Task: estimate the rev-vdW-DF2 result for double perovskite NbScBa₂O₆.
Answer: theoretical smallest direct gap 2.603 eV

Q: What does DFT (PBE) give for W₂SnCdO₈ (P2, No. 3)?
A: The mean distance from the Sn site to its 4 nearest neighbours is 2.358 Å.

Q: What does r2SCAN meta-GGA give for spinel MnSc₂Se₄ (-1.5% strain applied along the [001] axis)?
A: The net magnetic moment is 0.71 μB per atom.
In experiments on unstrained MnSc2Se4 (Fd-3m), the saturation moment per atom is 0.6786 μB (single crystal, in a saturating field, 0.5 K, pulsed-field magnetization to 23 T).

Q: What does DFT (PBE) give for TiAlPbLaO₆ (F-43m, No. 216) (+2% strain applied along the [001] axis)?
A: The theoretical band gap is 2.50 eV.

Task: estimate the DFT (PBEsol) result for ordered Hf₀.₂₅Zr₀.₇₅O₂ (I-42m, No. 121) (+1.5% strain applied along the [110] axis).
Answer: volume 11.1 Å³ per atom

Task: estimate the optB88-vdW result for Pb₃S₂Se (Immm, No. 71).
Answer: volume 28.5 Å³ per atom

Task: estimate the PW91 result for rock-salt CdTe.
Answer: density of states within about 0.2 eV of the Fermi level 0.449 states/eV per atom and mean Fermi velocity 5.295 10⁵ m/s

Q: What does PBE+D3(BJ) give for ordered W₀.₅Mo₀.₅S₂ (R3m, No. 160)?
A: The lattice constant a is 3.154 Å, the lattice constant c is 36.07 Å, the density is 6.539 g/cm³, the mean distance to the nearest neighbour is 2.403 Å, the shortest distance from Mo to its first shell of neighbours is 2.399 Å and the longest distance from Mo to its first shell of neighbours is 2.400 Å.

Q: What does DFT (PBE) give for C11b MoSi₂?
A: The density is 6.198 g/cm³, the mean distance to the nearest neighbour is 2.605 Å, the lattice constant a is 3.217 Å, the lattice constant c is 7.874 Å and the shortest distance from Mo to another atom is 2.620 Å.
In experiments on it, the density is 6.3 g/cm³ (theoretical (full) density) and a = 3.2, c = 7.8 Å (tetragonal).

Q: What does DFT (PBEsol) give for GeSi₂ (P-3m1, No. 164) (under biaxial strain of +1% in the (0001) plane)?
A: The volume is 21.2 Å³ per atom.

Q: What does DFT (PBE) give for Nb₃ZrSi₄ (Pmm2, No. 25)?
A: The density of states within about 0.2 eV of the Fermi level is 0.515 states/eV per atom.

Q: What does PBE+D3(BJ) give for ordered Al₂S₁.₅Se₁.₅ (P2/m, No. 10) (-1.5% strain applied along the [100] axis) (remark: doubtful)?
A: The hole mass (harmonic mean over directions) is 0.592 m_e.

Task: estimate the DFT (PBE) result for WTaN₂ (P3m1, No. 156).
Answer: density 15.49 g/cm³, mean distance to the nearest neighbour 2.210 Å, lattice constant a 2.882 Å, lattice constant c 23.41 Å and mean distance from the Ta site to its 6 nearest neighbours 2.232 Å

Q: What does DFT-LDA give for Heusler Co₂MnGe (8 GPa)?
A: The density of states within about 0.2 eV of the Fermi level is 0.397 states/eV per atom, the mean Fermi velocity is 4.240 10⁵ m/s, the spin polarisation near the Fermi level is 51.52 % and the largest spin moment on one atom is 2.832 μB.
Measurements on Co2MnGe (Fm-3m) at ambient pressure find an ordered moment of 3.25 μB (for Mn, XMCD).

Q: What does RPBE give for ordered Sn₀.₅Si₀.₅O₂ (Cmmm, No. 65) (remark: doubtful: it includes the strain energy of another functional's geometry)?
A: The formation energy is -1.73 eV per atom.

Task: estimate the DFT (PBE) result for ReMnSr₂Sb₄ (I-4m2, No. 119) (in the unit cell of Sr₂MnReBi₄).
Answer: mean distance to the nearest neighbour 3.028 Å and mean distance from the Sb site to its first shell of neighbours 3.138 Å

Task: estimate the DFT (PBE) result for TiZr₂Pb₃O₉ (Amm2, No. 38) (6 GPa).
Answer: lattice constant a 4.043 Å, lattice constant b 17.31 Å, lattice constant c 5.847 Å, density 8.082 g/cm³, mean distance to the nearest neighbour 2.069 Å and shortest distance from O to its first shell of neighbours 1.855 Å

Q: What does PBE+D3(BJ) give for GaS (P6₃/mmc, No. 194) (initial structure: wurtzite) (remark: doubtful)?
A: The volume is 21.3 Å³ per atom.

Task: estimate the r2SCAN meta-GGA result for VWZr₂O₈ (Cmmm, No. 65) (under biaxial strain of -0.5% in the (001) plane).
Answer: net magnetic moment 0.25 μB per atom

Q: What does EAM (force field) give for NiCo₂Fe (P4mm, No. 99)?
A: The shear modulus (Hill average) is 58.17 GPa, the Young's modulus (Hill average) is 155.7 GPa, the elastic constant C11 is 272.8 GPa, the elastic constant C12 is 65.62 GPa, the elastic constant C13 is 145.7 GPa and the elastic constant C33 is 186.5 GPa.

Task: estimate the DFT (PBEsol) result for ordered Sc₀.₅In₀.₅N (R-3m, No. 166) (under biaxial strain of -0.8% in the (0001) plane).
Answer: static dielectric constant 40.3

Q: What does rev-vdW-DF2 give for Sn₄Li₂HfCa (P4/mmm, No. 123)?
A: The theoretical band gap is 0.00 eV.

Task: estimate the WC result for ZnBa₂S₃ (Pnma, No. 62).
Answer: mean electron effective mass 0.53 electron masses

Q: What does PBE+U give for TiSiO4 (I-4)?
A: The theoretical smallest direct gap is 4.352 eV.